{"compound": "La2O2Te", "space_group": "P-3m1", "method": "r²SCAN", "bulk modulus [GPa]": 85}
{"compound": "monoclinic lithium metavanadate", "method": "DD-RSH-CAM", "computed electronic band gap [eV]": 6.52, "experiment": "band gap 3.1 eV (powder, 295 K, diffuse reflectance)"}
{"compound": "tetragonal ZnNi2O4", "space_group": "I4_1/a, No. 88", "method": "Boltzmann equation in r2SCAN+U", "remark": "without scattering by spins", "ratio of κ_ph along the most conductive direction to that along the least conductive (300 K, Boltzmann equation, r²SCAN+U)": 1.06, "lattice thermal conductivity along the least conductive direction at 300 K (BTE, r2SCAN+U) [W/m-K]": 21.54, "mean phonon thermal conductivity κ_ph at 300 K calculated using r2SCAN with a Hubbard U correction [W/m-K]": 22.0}
{"compound": "monoclinic Nb2RuS6", "space_group": "Cm, No. 8", "system": "temperature: 300", "method": "r2SCAN+rVV10", "lattice thermal conductivity κ_L in the c direction at 300 K from the phonon BTE with the r2SCAN functional [W/m-K]": 6.88}
{"compound": "orthorhombic Be2GeS4", "space_group": "Pmn2_1, No. 31", "method": "r²SCAN", "ion-clamped dielectric constant (r²SCAN)": 5.55}
{"compound": "rhombohedral BiGaO3", "space_group": "R3c, No. 161", "method": "r²SCAN", "ion-clamped dielectric constant (r²SCAN)": 5.51}
{"compound": "trigonal lithium strontium phosphate", "space_group": "P31c, No. 159", "method": "r²SCAN", "G-modulus [GPa]": 41, "E [GPa]": 104}
{"compound": "Th3N4", "space_group": "I-43d", "method": "r²SCAN", "cell volume per atom [Å^3/atom]": 15.9, "experiment": "Th3N4 (R-3m): volume 16.96 Å³/atom (diffraction)"}
{"compound": "B1 scandium monoselenide", "method": "r²SCAN", "bulk modulus [GPa]": 88}
{"compound": "orthorhombic MgGa2GeN4", "space_group": "Pmn2_1, No. 31", "method": "HSE", "formation energy per atom [eV atom⁻¹]": -0.59}
{"compound": "NaWN2", "space_group": "R-3m", "method": "r²SCAN", "second-highest principal plasma energy divided by the highest": 1, "solar absorptance of a flat surface [%]": 57, "T_vis (daylight, 10 nm thick film) [%]": 58, "Q_LSP (−ε′/ε″) at 633 nm": 0.00, "power reflection coefficient at 633 nm [%]": 26, "reflectance difference between polarizations at 633 nm [points]": 5}
{"compound": "BiSb3", "space_group": "R3m", "method": "r²SCAN", "G-modulus [GPa]": 21, "E [GPa]": 52}
{"compound": "orthorhombic arsenic pentaselenide", "space_group": "Fdd2, No. 43", "method": "DD-RSH-CAM with spin-orbit coupling", "computed electronic band gap [eV]": 2.74}
{"compound": "rhombohedral KDyS2", "space_group": "R-3m, No. 166", "method": "r²SCAN", "formation energy per atom [eV atom⁻¹]": -2.19}
{"compound": "monoclinic antimony pentasulfide", "space_group": "P2_1, No. 4", "method": "at 0 K, r2SCAN+rVV10", "maximum r_ij^S [pm/V]": 1.63, "largest product of refractive index cubed and clamped Pockels coefficient [pm/V]": 25.3, "clamped (n³r/ε)_max with ε along the field [pm/V]": 3.07}
{"compound": "monoclinic SnNbO4", "space_group": "Cm, No. 8", "method": "r2SCAN+rVV10", "computed E_P at the smallest direct gap [eV]": 0.08}
{"compound": "Rb3ReO5", "space_group": "P212121", "method": "r2SCAN0", "formation energy per atom [eV atom⁻¹]": -1.85}
{"compound": "Sr2TiTaO6", "space_group": "Fm-3m", "system": "(111) surface", "method": "r²SCAN", "work function Φ [eV]": 2.71}
{"compound": "tetragonal ordered K0.5Na0.5LiMgSiS4", "space_group": "P-4, No. 81", "method": "r2SCAN+rVV10", "ρ_calc [g cm⁻³]": 2.16, "ΔE vs. competing phases [meV atom⁻¹]": 15, "atomisation energy per atom [eV atom⁻¹]": 4.04}
{"compound": "(01-12)-oriented rhombohedral Al3AsSe3 surface", "space_group": "R3m, No. 160", "method": "r2SCAN+rVV10", "remark": "may be polar", "surface energy γ [J/m2]": 0.76}
{"compound": "(1 1 1)-oriented monoclinic NaCu2SiS2F3 surface", "space_group": "P2, No. 3", "method": "r²SCAN", "surface energy γ [J/m2]": 0.39}
{"compound": "(2 3 0)-oriented wurtzite-stannite Cu2HgSiSe4 surface", "method": "r²SCAN", "surface energy γ [J/m2]": 0.27}
{"compound": "SnVF8", "space_group": "Pmna", "method": "r2SCAN+U+rVV10", "total magnetic moment per atom [μ_B/atom]": 0.00}
{"compound": "orthorhombic AlAsTe", "space_group": "Pnma, No. 62", "method": "r2SCAN+rVV10", "cell volume per atom [Å^3/atom]": 28.1}